Calculated properties

We ran PET-MAD-S 1.6 (machine-learned potential) on Zn2Ge2P3Sb (space group #5) (remark: without LO-TO splitting) and found that its highest zone-center phonon frequency is 358 cm-1.

When TiPt5 (space group #65) is calculated with DFT-r2SCAN (remark: without LO-TO splitting), the highest zone-center phonon frequency is 226 cm-1.

We ran PBE0+SOC on ordered CaSe0.5Te0.5 (space group #187) (remark: without LO-TO splitting) and found that its highest zone-center phonon frequency is 217 cm-1.

We ran MACE-MPA-0 (machine-learned potential) on CdLu3N (space group #221) (remark: without LO-TO splitting) and found that its highest zone-center phonon frequency is 324 cm-1.

We ran HISS on w-boron nitride (space group #186) (+3.38% shear strain between [1-100] and [11-20]) (remark: without LO-TO splitting) and found that its highest zone-center phonon frequency is 1191 cm-1. In experiments on unstrained BN (hexagonal, AA' stacking, P63/mmc), the highest zone-centre phonon is 1366 cm⁻¹ (Raman spectroscopy).

When RbAuS2 (space group #127) is calculated with DFT-r2SCAN (remark: without LO-TO splitting), the highest zone-center phonon frequency is 331 cm-1.

When CrB-type YGe (space group Cmcm) (-3.6% uniaxial strain along [100], other dimensions held) is calculated with optB88-vdW (remark: without LO-TO splitting), the highest zone-center phonon frequency is 213 cm-1.

We ran DFT-r2SCAN on Sn3PbSi2 (space group #44) (remark: without LO-TO splitting) and found that its highest zone-center phonon frequency is 324 cm-1.

When CaCu4P2 (space group #166) (-0.5% biaxial strain in the (0001) plane) is calculated with DFT-r2SCAN (remark: without LO-TO splitting), the highest zone-center phonon frequency is 287 cm-1.

We ran DFT-PBEsol on NaSr2LaSe4 (space group #10) (-1.5% biaxial strain in the (001) plane, other dimensions held) (remark: without LO-TO splitting) and found that its highest zone-center phonon frequency is 185 cm-1.

We ran r²SCAN+D3(BJ) on K2CaGeO4 (space group #82) (remark: without LO-TO splitting) and found that its highest zone-center phonon frequency is 754 cm-1.

When Ni5AuSn6 (space group #148) (at 8 GPa) is calculated with DFT-PBEsol (remark: without LO-TO splitting), the highest zone-center phonon frequency is 289 cm-1.

We ran DFT-r2SCAN on Li2O (lithium oxide) (space group #225) (+6.75% shear strain between [001] and [110]) (remark: without LO-TO splitting) and found that its highest zone-center phonon frequency is 558 cm-1. Experiment gives unstrained Li2O (antifluorite, Fm-3m) a highest zone-centre phonon of 520 cm⁻¹ (powder, Raman spectroscopy).

We ran DFT-PBEsol on Li2HgSnSeTe3 (space group #8) (remark: without LO-TO splitting) and found that its highest zone-center phonon frequency is 371 cm-1.

When SrTiPt2Ga (space group #119) (-1% biaxial strain in the (001) plane) is calculated with DFT-r2SCAN (remark: without LO-TO splitting), the highest zone-center phonon frequency is 249 cm-1.

When Bi2O2Se (bismuth oxyselenide) (space group #139) (+1% uniaxial strain along [100]) is calculated with DFT-PBEsol (remark: without LO-TO splitting), the highest zone-center phonon frequency is 428 cm-1.